Computed values

* SnSi2O6 in C222: DFT-PBEsol calculated band gap 3.28 eV
* Mg5ZnGeO8 in Immm: PBE0 calculated band gap 6.07 eV
* RuRhZnSn in F-43m, neutral Sn-on-Rh antisite, 32-atom cell, from the pure elements: DFT-r2SCAN defect formation energy 3.36 eV
* RhCu in I41/amd, (001) surface, 11.1 Å film: DFT-PBEsol near-Fermi-level density of states (DOS, window half-width ≈ 0.2 eV) 1.539 states/eV per atom
* zinc aluminate spinel in Fd-3m, cubic, H_{O} defect, 1-in-16 replacement: DFT-r2SCAN a 8.123 Å, mean dopant–neighbour distance over the 4 closest atoms 1.984 Å, relative variation of the volume per atom 1.589 %
* rhombohedral Ac2SH4 in R-3m, rhombohedral, neutral V_{Ac} defect, 49-atom supercell, referenced to the pure elements: DFT-HSE06 (remark: doubtful: it includes the strain energy of another functional's geometry) defect formation energy 9.06 eV
* BaO (barium oxide), (10-10)-oriented film, thickness of about 8 Å, with substitution of the outermost Ba by Ca: rev-vdW-DF2 ionisation energy 3.87 eV
* 8H-cadmium iodide in P3m1, trigonal, Se_{I} defect (site 2 of 8), 1-in-24 replacement: rVV10 net μ_spin per cell 1 μ_B, maximum site-projected spin moment 0.449 μ_B
* tetragonal PdCo2Ge2 in P4/mbm, tetragonal, (101)-oriented surface, 8.8 Å thick film: DFT-PBEsol E_vac − E_F 4.64 eV
* cubic MgV4S8 in F-43m, cubic, (001)-oriented surface, 14.6 Å thick film: HLE16 magnetic moment per atom 0.46 Bohr magnetons per atom
* Cu2HgSnTe4 in I-42m, Sb substituting for Sn, 1 in 4: PBEsol+D3 (remark: doubtful: it includes the strain energy of another functional's geometry) ΔE_sub 0.98 eV
* tetragonal RhAg3Zn4 in P4/mmm, tetragonal, (110)-oriented surface, 4.3 Å thick film: DFT-PBEsol calculated band gap 0.00 eV
* SnGe6 in R-3m: DFT-r2SCAN a 4.109 Å, unit-cell edge length c 70.56 Å
* trigonal ordered Zr0.5Ti0.5N in P3m1, trigonal, C_{N} defect (site 2 of 6), x_C = 16.7%: DFT-r2SCAN near-Fermi-level density of states (DOS, window half-width ≈ 0.4 eV) 0.339 states/eV per atom
* Na4BaAs2 in R-3m, neutral As vacancy, 28-atom cell, from the pure elements: r²SCAN+D3(BJ) (remark: doubtful: it includes the strain energy of another functional's geometry) defect formation energy 3.80 eV
* trigonal MgSb4Te7 in P-3m1, trigonal, neutral V_{Mg} defect, 48 atoms/cell: HSE06+D3(BJ) calculated largest energy gap near the Fermi level 0.377 eV, calculated HOMO-LUMO energy gap ΔE_HL 0.000 eV
* triclinic NaAuPbSe2 in P-1, triclinic, neutral Se_{i} defect, 30-atom supercell, referenced to the pure elements: SCAN+rVV10 (remark: doubtful: it includes the strain energy of another functional's geometry) defect formation energy 0.82 eV
* monoclinic Sr2InTaO6 in C2/m, monoclinic: M05 calculated largest energy gap near the Fermi level 6.647 eV, calculated HOMO-LUMO energy gap ΔE_HL 6.647 eV [expt.: Sr2InTaO6 (P21/c): band gap = 3.84 eV (powder, diffuse reflectance)]
* CdZn3S2Se2 in Cm, (010) surface, 4.0 Å film: PET-OMat-S (machine-learned potential) surface energy 0.25 J/m^2
* RbKPdBr4 in Pmmm, Na substituting for Rb, 1 in 8: DFT-r2SCAN ΔE_sub 0.79 eV
* tetragonal CeIr2Sn2 in P4/nmm, tetragonal: DFT-PBEsol average volume per atom 21.0 Å3/atom [expt.: volume = 20.33 Å³/atom (diffraction)]
* PtNi3Al6 in P3m1, (11-20) surface, 6.1 Å film: DFT-PBEsol (remark: doubtful) near-Fermi-level density of states (DOS, window half-width ≈ 0.2 eV) 0.496 states/eV per atom
* TaVO5 in Pnma, Ge substituting for Ta, 1 in 4: DFT-HSE06 (remark: doubtful: it includes the strain energy of another functional's geometry) ΔE_sub 7.97 eV
* monoclinic Hf2CuGe2 in C2/m, monoclinic, (001)-oriented surface, 8.6 Å thick film: DFT (LDA) (remark: doubtful: it includes the strain energy of another functional's geometry) surface energy 2.07 J/m^2
* rhombohedral SrIn2SnO6 in R3, rhombohedral, neutral In_{Sn} defect, 40 atoms/cell: DFT (LDA) calculated largest energy gap near the Fermi level 1.362 eV, calculated HOMO-LUMO energy gap ΔE_HL 0.000 eV
* monoclinic ordered W0.25Mo0.75STe in Cm, monoclinic, neutral V_{S} defect (site 2 of 4), 24-atom supercell, referenced to the pure elements: DFT-PBEsol (remark: doubtful: it includes the strain energy of another functional's geometry) defect formation energy 3.55 eV
* KLi6TaO6 in R-3m, neutral Ta vacancy, 56-atom cell, from the pure elements: r²SCAN+D3(BJ) defect formation energy 18.60 eV
* trigonal HfSiC2 in P3m1, trigonal: TASK calculated largest energy gap near the Fermi level 1.383 eV, calculated HOMO-LUMO energy gap ΔE_HL 1.383 eV
* trigonal NbVC in P3m1, trigonal: optB88-vdW near-Fermi-level density of states (DOS, window half-width ≈ 0.4 eV) 0.644 states/eV per atom
* monoclinic Hf2In in P21/m, monoclinic: DFT-r2SCAN Debye temperature (elastic) 250.6 K
* Fr2Se3 in Cmc21: r²SCAN+D3(BJ) effective mass of electrons 0.50 mₑ
* tetragonal Mg2Sc2Co in I4/mmm, tetragonal, (110)-oriented surface, 8.8 Å thick film: DFT-HSE06 magnetic moment per atom 0.06 Bohr magnetons per atom